DFT results

crystal; symmetry; system; measured; method; remark; result
B1 cadmium monoxide; -; ε_[110] = +0.8%, uniaxial; unstrained CdO (Fm-3m): volume = 12.94 Å³/atom (diffraction); PBE; -; V/N 13.7 Å³/atom
BaSrHfTiO6; F-43m; -0.8% equibiaxial strain in (001); -; PET-MAD-S 1.6 (machine-learned potential); -; "strain energy 1.992 meV per atom; ⟨σ∥⟩ (tension positive) -3.050 GPa"
W3MoB8; P3m1; -; -; PBE; -; theoretical band gap 0.00 eV
Bi3Fe3S8 (bismuth iron sulfide); R-3m; -; -; MACE-MPA-0 (machine-learned potential); -; V/N 22.1 Å³/atom
NiAgCu2 intermetallic; R3m; +2% [0001] uniaxial strain, lateral dimensions fixed; -; MACE-MPA-0 (machine-learned potential); -; "strain energy 3.191 meV per atom; uniaxial stress (tension positive) 3.710 GPa"
Au3AgCu4Sn4; Amm2; -; -; PBE; -; density of states N(E) averaged over approximately EF ± 0.4 eV 0.317 states/eV per atom
anhydrous lithium hydroxide; R3m; ε_[0001] = -4.5%, uniaxial; -; PBEsol; doubtful; "shortest O nearest-neighbour distance 0.982 angstrom; maximum first-shell O–neighbour separation r_max 0.982 angstrom"
ordered Si0.5Ge0.5; P-3m1; +3% equibiaxial strain in (0001); Si0.5Ge0.5 (diamond-type random alloy, Fd-3m): highest zone-centre phonon = 490 cm⁻¹ (film, 300 K, Raman scattering); GFN1-xTB (tight binding); without LO-TO splitting; top zone-centre optical mode 378 cm^-1
BSbO4; P6422; -; -; PBEsol; doubtful; directional harmonic mean hole mass ⟨1/mh*⟩⁻¹ 2.596 m_e
In6ScBN8; P-42m; -; -; MACE-MPA-0 (machine-learned potential); without LO-TO splitting; top zone-centre optical mode 696 cm^-1
TlBi2 intermetallic; P6/mmm; -; -; PBEsol; -; V/N 30.6 Å³/atom
Z-phase NbCrN; -; (001) plane strained biaxially by +2.4%, remaining dimensions unchanged; -; PBE; -; "density of states N(E) averaged over approximately EF ± 0.2 eV 0.446 states/eV per atom; strain energy 28.22 meV per atom; ⟨σ∥⟩ (tension positive) 15.98 GPa"
Zn3SSe2; P-3m1; -; -; r²SCAN+D4; -; theoretical band gap 0.00 eV
1T-hafnium(IV) selenide; P-3m1; -; -; r²SCAN+rVV10; -; lowest zone-center optical phonon frequency (negative if imaginary) 105.8 cm^-1
Cr3Fe3Bi2; P-6m2; -; -; PBEsol; -; "density of states N(E) averaged over approximately EF ± 0.2 eV 0.971 states/eV per atom; spin polarisation in the vicinity of the Fermi level -22.76 %; maximum site-projected spin moment 2.329 μ_B"
Y3Si6N11; P4bm; (110) plane strained biaxially by -2.25%, remaining dimensions unchanged; -; GFN1-xTB (tight binding); doubtful; directional harmonic mean hole mass ⟨1/mh*⟩⁻¹ 4.162 m_e
Zr3TiO8; Pmmm; -; -; PBEsol; doubtful; me* 1.58 m_e
t-tellurium; -; -; band gap = 0.33 eV (298 K); SCAN; -; theoretical smallest direct gap 0.174 eV
Ti3CoPd2Ge3; Amm2; -; -; PBE; -; V/N 15.2 Å³/atom
titanium diboride; P6/mmm; lattice parameters set to HfB2 values; -; rev-vdW-DF2; without LO-TO splitting; top zone-centre optical mode 751 cm^-1
Co3NiSi8 (cobalt nickel silicide); R-3m; at 5 GPa; -; GFN1-xTB (tight binding); -; V/N 13.5 Å³/atom
ordered Au2S0.5Se0.5; Amm2; -; -; SevenNet-l3i5 (machine-learned potential); -; V/N 23.7 Å³/atom
MgScGaO4 (magnesium scandium gallium oxide); R3m; ε_[0001] = +1.5%, uniaxial; -; LDA; -; "strain energy 1.421 meV per atom; uniaxial stress (tension positive) 2.739 GPa"
WMoN2; P3m1; +2% biaxial strain in the (10-10) plane, other dimensions held; -; PBE; -; "nearest-neighbor distance averaged over all atoms 2.039 angstrom; shortest Mo nearest-neighbour distance 2.056 angstrom; maximum first-shell Mo–neighbour separation r_max 2.091 angstrom"
WPb2 intermetallic; P6222; at 1 GPa; -; EAM (force field); -; V/N 25.7 Å³/atom
SrLaFeO4; Cmcm; -; -; PBEsol; -; magnetization M 0.52 μB per atom
NbVN2 (niobium vanadium nitride); Ama2; -; -; PBE; -; V/N 9.8 Å³/atom
Tl; Im-3m; -; volume = 29.25 Å³/atom (diffraction); LDA; -; V/N 27.7 Å³/atom
Pb6SSe2Te3; C2; -; -; GLLB-SC; doubtful; directional harmonic mean hole mass ⟨1/mh*⟩⁻¹ 0.172 m_e
V6GaSi; Pm-3; -; -; PBE; -; V/N 13.4 Å³/atom
Ba2ZrSnO6 (barium zirconium tin oxide); P4/mmm; -; -; rigid-ion Morse (force field); without LO-TO splitting; top zone-centre optical mode 847 cm^-1
rock-salt germanium(II) selenide; Fm-3m; -; -; LDA; -; "shear modulus (VRH average) 50.24 GPa; VRH-averaged elastic modulus E 121.7 GPa; elastic constant C11 196.6 GPa; elastic constant C12 7.10 GPa; elastic constant C44 31.91 GPa; isotropic Poisson ratio (VRH) 0.211"